Formula	Space group	Case	Theory	Remark	Result	experiment
rock-salt TiC	Fm-3m	-	PBEsol	doubtful	average vF 5.604 10⁵ m/s	-
ordered Ta₁.₅Nb₀.₅O₅	No. 6	(001) biaxial strain, ε = -1.2%	PBEsol	-	volume per atom 13.7 Å³ per atom	-
KAgBr₂ (potassium silver bromide)	No. 164	+1.5% biaxial strain in (0001), no Poisson relaxation	PBEsol	without LO-TO splitting	top zone-centre optical mode 141 cm-1	-
ordered Hg₀.₃₇₅Zn₀.₆₂₅S	No. 6	+3% axial strain along [010] at fixed cross-section	Stillinger-Weber (force field)	-	energy difference ΔE with respect to the unstrained lattice 8.037 meV atom⁻¹; uniaxial stress (tension positive) 3.909 GPa	-
scrutinyite (plumbic oxide)	-	(100) biaxial strain, ε = +2%	LDA	doubtful: it relaxed to a cell whose proportions differ from the given one's by over 8%	softest optical mode frequency at q = 0 (negative if unstable) 57.54 cm-1	-
zincblende mercury(II) selenide	No. 216	(001) biaxial strain, ε = +4.5%	PBEsol	without LO-TO splitting	top zone-centre optical mode 124 cm-1	unstrained HgSe (F-43m): highest zone-centre phonon = 132 cm⁻¹ (far-infrared reflectivity)
Ga₅ScN₆ (gallium scandium nitride)	No. 8	-	PET-OMat-S (machine-learned potential)	-	enthalpy of formation -0.68 eV/atom	-
Co3NiSi8	R-3m	+2% biaxial strain in the (10-10) plane	PBE	-	εzz (z normal to the (10-10) plane) -1.739 %	-
Ga4P3As	P-4m2	-2.4% biaxial strain in the (001) plane	GFN1-xTB (tight binding)	without LO-TO splitting	top zone-centre optical mode 350 cm-1	-
K3Mn2NiF9	P63/mmc	-	PBE+U	-	largest local spin magnetic moment μ_spin 4.650 μ_B	-
Ca₅ZnO₆ (calcium zinc oxide)	No. 187	(0001) biaxial strain, ε = -1.5%	PET-OMat-S (machine-learned potential)	-	energy difference ΔE with respect to the unstrained lattice 4.016 meV atom⁻¹; average in-plane stress (σxx + σyy)/2 (tensile > 0) -2.777 GPa	-
PtS	P42/mmc	-0.75% biaxial strain in the (001) plane	GFN1-xTB (tight binding)	doubtful: it relaxed to a cell whose proportions differ from the given one's by over 8%	softest optical mode frequency at q = 0 (negative if unstable) 75.46 cm-1	-
VSnS₄ (vanadium tin sulfide)	-	2D slab, ΔL/L0 = +2% along the in-plane direction orthogonal to a shortest lattice vector, other dimensions clamped	PBE	-	magnetic moment 0.12 μB per atom	-
MoNb₂CN₂	No. 187	-	MACE-MPA-0 (machine-learned potential)	-	Hill-averaged shear modulus GH 105.8 GPa; aggregate Young's modulus Y (VRH) 286.3 GPa; elastic constant C11 486.1 GPa; elastic constant C12 244.2 GPa; elastic constant C13 211.9 GPa; elastic constant C33 626.0 GPa	-
intermetallic Pd₂Pt₃	No. 139	-	EAM (force field)	without LO-TO splitting	top zone-centre optical mode 193 cm-1	-
ordered Ga₀.₅Al₀.₅N	No. 6	-	PBEsol	-	average of the 6 shortest interatomic distances from the Ga site 2.092 Å	-